First-principles data

GGA-PBE gives ordered In0.5Al0.5As0.5Sb0.5 [R3m, no. 160] (uniaxial strain ∥ [0001]: -1%) a min. optical phonon freq. at Γ (imag. as negative) of 44.51 1/cm.
PET-OMat-S (machine-learned potential) predicts that TaFeBa2O6 [P4/mmm, no. 123] has a min. optical phonon freq. at Γ (imag. as negative) of 59.53 1/cm.
PW91 gives Al2O3 [R3m, no. 160] a min. optical phonon freq. at Γ (imag. as negative) of 221.4 1/cm.
PW91 predicts that InNiLi2 [F-43m, no. 216] has a min. optical phonon freq. at Γ (imag. as negative) of 155.0 1/cm.
SevenNet-0 (machine-learned potential) predicts that ordered Sn1.5Ge0.5SiN4 [Pm, no. 6] has a min. optical phonon freq. at Γ (imag. as negative) of 64.74 1/cm.
PET-MAD-S 1.6+D3(BJ) (machine-learned potential) predicts that BiSbSe3 [R3m, no. 160] has a min. optical phonon freq. at Γ (imag. as negative) of 45.61 1/cm.
MACE-MPA-0 (machine-learned potential) predicts that KInSe2 [I-42d] has a min. optical phonon freq. at Γ (imag. as negative) of 45.72 1/cm.
MEAM (force field) gives CoFeNi2 [Pmm2, no. 25] a min. optical phonon freq. at Γ (imag. as negative) of 146.0 1/cm.
rev-vdW-DF2 gives MoSTe [R3m, no. 160] ((0001) in-plane biaxial strain of +1.2%) a min. optical phonon freq. at Γ (imag. as negative) of 158.7 1/cm.
rev-vdW-DF2 gives B2 AlRu ((111) in-plane biaxial strain of +2%) a min. optical phonon freq. at Γ (imag. as negative) of 274.3 1/cm.
GGA-PBE predicts that 2H-Si0.5Ge0.5 has a min. optical phonon freq. at Γ (imag. as negative) of 70.65 1/cm.
MACE-MPA-0 (machine-learned potential) gives Ta2ScRbO6 [I-42m, no. 121] a min. optical phonon freq. at Γ (imag. as negative) of -193.2 1/cm.
PBE+D3(BJ) gives In2Te2S [R-3m, no. 166] a min. optical phonon freq. at Γ (imag. as negative) of -92.36 1/cm.
SevenNet-0 (machine-learned potential) gives Au2K2I3F3 [Fmm2, no. 42] a min. optical phonon freq. at Γ (imag. as negative) of -34.94 1/cm.
PET-MAD-S 1.6 (machine-learned potential) predicts that ordered Mg0.5Zn0.5O [Pmc2_1, no. 26] has a min. optical phonon freq. at Γ (imag. as negative) of 98.99 1/cm.
GGA-PBE predicts that BaSnS2 [R-3m] has a min. optical phonon freq. at Γ (imag. as negative) of 37.83 1/cm.
r2SCAN meta-GGA predicts that rocksalt LiCl ((001) in-plane biaxial strain of +1%) (remark: doubtful) has a min. optical phonon freq. at Γ (imag. as negative) of 149.4 1/cm.
SevenNet-0+D3(BJ) (machine-learned potential) gives ZrLa2CaO6 [P2_1/c, no. 14] a min. optical phonon freq. at Γ (imag. as negative) of 17.44 1/cm.
GGA-PBEsol gives Sr6CN2S [P4/mmm, no. 123] a min. optical phonon freq. at Γ (imag. as negative) of -182.2 1/cm.
GGA-PBEsol predicts that anatase TiO2 [I4_1/amd, no. 141] (strained +3% in shear between [100] and [001]) has a min. optical phonon freq. at Γ (imag. as negative) of 140.3 1/cm, an ε∞ (isotropic average) of 6.718 and a directionally averaged long-wavelength refractive index of 2.592. Measurements on unstrained TiO2 (anatase, I41/amd) find an electronic permittivity of 6.25 (single crystal, from square of refractive index) and a refractive index of 2.5612 (at 589.3 nm).
DFT-LDA predicts that ordered In0.5Al0.5Sb [P-4m2, no. 115] has a min. optical phonon freq. at Γ (imag. as negative) of 50.09 1/cm.
GGA-PBE gives Cu3TeS3Cl [R3m, no. 160] ((10-10) in-plane biaxial strain of -2.4%) a min. optical phonon freq. at Γ (imag. as negative) of 50.15 1/cm.
PET-OMat-S (machine-learned potential) gives NiPdPtSi [Pmc2_1, no. 26] a min. optical phonon freq. at Γ (imag. as negative) of 49.48 1/cm.
Stillinger-Weber (force field) gives ordered Hg0.5Cd0.5Se [P3m1, no. 156] (under 1 GPa pressure) a min. optical phonon freq. at Γ (imag. as negative) of 59.07 1/cm.
MACE-MPA-0 (machine-learned potential) predicts that Ca2ZrTiO6 [P4mm] (remark: doubtful: it relaxed to a cell whose proportions differ from the given one's by over 8%) has a min. optical phonon freq. at Γ (imag. as negative) of 90.83 1/cm.
r2SCAN+rVV10 gives fluorite CaF2 a min. optical phonon freq. at Γ (imag. as negative) of 280.2 1/cm.
EAM (force field) predicts that PtCo2Fe [Cm, no. 8] has a min. optical phonon freq. at Γ (imag. as negative) of 59.91 1/cm.
GGA-PBEsol predicts that ordered AlAs0.8Sb0.2 [I-4m2, no. 119] (+1% (001) biaxial strain, out-of-plane dimension fixed) has a min. optical phonon freq. at Γ (imag. as negative) of 58.25 1/cm.
PET-MAD-S 1.6 (machine-learned potential) gives HfZr2Ti2N5 [R-3m] a min. optical phonon freq. at Γ (imag. as negative) of 89.47 1/cm.
GGA-PBE gives CaSb2O6 [P-31m] (on the lattice of PbSb2O6) a min. optical phonon freq. at Γ (imag. as negative) of 108.2 1/cm, an ε∞ (isotropic average) of 3.541, a directionally averaged long-wavelength refractive index of 1.882 and a signed birefringence (nε − nω) of -0.220.
GGA-PBE predicts that α-quartz GeO2 [P3221] (+2.4% biaxial strain in the (0001) plane, other dimensions held) has a min. optical phonon freq. at Γ (imag. as negative) of 103.2 1/cm, an ε∞ (isotropic average) of 3.058, a directionally averaged long-wavelength refractive index of 1.749 and a signed birefringence (nε − nω) of 0.020. Experimentally, unstrained GeO2 (P42/mnm) has an electronic permittivity of 4.4 (along c). Experimentally, unstrained GeO2 (hexagonal, P3121) has a size of the birefringence of 0.04. Experimentally, unstrained GeO2 (quartz, P3121) has a refractive index of 1.735.
GGA-PBEsol predicts that fluorite-type CuAl2 [Fm-3m, no. 225] has a min. optical phonon freq. at Γ (imag. as negative) of 264.9 1/cm.